{"formula": "NaInZrSe3", "sg": "P21/m", "case": "on the lattice of AgInZrSe3", "xc": "r2SCAN meta-GGA", "calculated band gap E_g [eV]": 0.80}
{"formula": "Sr2YAgTe4 (strontium yttrium silver telluride)", "sg": "#10", "xc": "DFT (PBEsol)", "calculated band gap E_g [eV]": 0.23}
{"formula": "CdGaAlSe3Te", "sg": "P1", "case": "on the lattice of CdInAlSe3Te", "xc": "evGW0@r²SCAN", "calculated band gap E_g [eV]": 2.79}
{"formula": "rock-salt CdS", "sg": "#225", "case": "uniaxial [111] strain of +1%, laterally clamped", "xc": "HSE06 hybrid DFT", "calculated band gap E_g [eV]": 0.94, "experiment": "unstrained CdS (hexagonal (greenockite)): band gap = 2.42 eV (direct)"}
{"formula": "wurtzite-derived Zn2PN3", "xc": "DFT-LDA", "calculated band gap E_g [eV]": 2.76, "experiment": "band gap = 3.8 eV (powder, 295 K, diffuse reflectance)"}
{"formula": "rhombohedral AlBiO3", "sg": "#161", "case": "+4.5% shear deformation between [1-100] and [11-20]", "xc": "DD-RSH-CAM", "calculated band gap E_g [eV]": 4.47}
{"formula": "Ga3Al4P7 (gallium aluminum phosphide)", "sg": "#119", "case": "in the unit cell of Ga3Al4As7", "xc": "HSE06 hybrid DFT", "calculated band gap E_g [eV]": 2.35}
{"formula": "Cd2SeTe", "sg": "#115", "xc": "HSE06 hybrid DFT", "calculated band gap E_g [eV]": 1.32}